r2SCAN meta-GGA gives ZrTa3Al2 in Fmm2 a mean atomic volume of 17.9 A^3/atom.

r2SCAN meta-GGA predicts that LuScSe2 in P-3m1 (4/4 superlattice) has a mean atomic volume of 21.4 A^3/atom.

r2SCAN meta-GGA gives LuHfMnNi2 in Pmmm (1/1 superlattice) a mean atomic volume of 16.6 A^3/atom.

r2SCAN meta-GGA gives BaSrMgZnSi2 in Pm (2/2 superlattice) a mean atomic volume of 25.8 A^3/atom.

PET-OMat-S (machine-learned potential) gives SrNiPtGe in P2/m (1/1 superlattice) a mean atomic volume of 21.2 A^3/atom.

HSE06 hybrid DFT predicts that TaNbPd2 in Pccm (2/2 superlattice) has a mean atomic volume of 16.4 A^3/atom.

PET-OMat-S (machine-learned potential) gives rock-salt SnSe a mean atomic volume of 27.8 A^3/atom. Experiment gives it a volume of 27.27 Å³/atom (diffraction).

rev-vdW-DF2 predicts that NbMoSe4 in R3m (2/2 superlattice) has a mean atomic volume of 21.0 A^3/atom.

r2SCAN meta-GGA gives Sc2TeSe in R3m a mean atomic volume of 22.8 A^3/atom.

DFT (PBEsol) predicts that MoWBC2 in Pmm2 (2/2 superlattice) has a mean atomic volume of 9.2 A^3/atom.

r2SCAN meta-GGA predicts that Nb2Co2Ga in P4/mbm has a mean atomic volume of 14.2 A^3/atom.

HSE06 hybrid DFT gives TaMoVCrC2 in Pm (1 + 1 superlattice) a mean atomic volume of 11.5 A^3/atom.

r2SCAN meta-GGA gives BaSrMg2Co2Ga4 in P4/mmm (2/2 superlattice) a mean atomic volume of 21.0 A^3/atom.

r2SCAN meta-GGA gives Mg4PdPtCu6 in R-3m (2/2 superlattice) a mean atomic volume of 14.7 A^3/atom.

r2SCAN0 predicts that IrSiP in Pmn21 has a mean atomic volume of 14.9 A^3/atom.

DFT-LDA predicts that Ga2PSb in Cm has a mean atomic volume of 23.6 A^3/atom.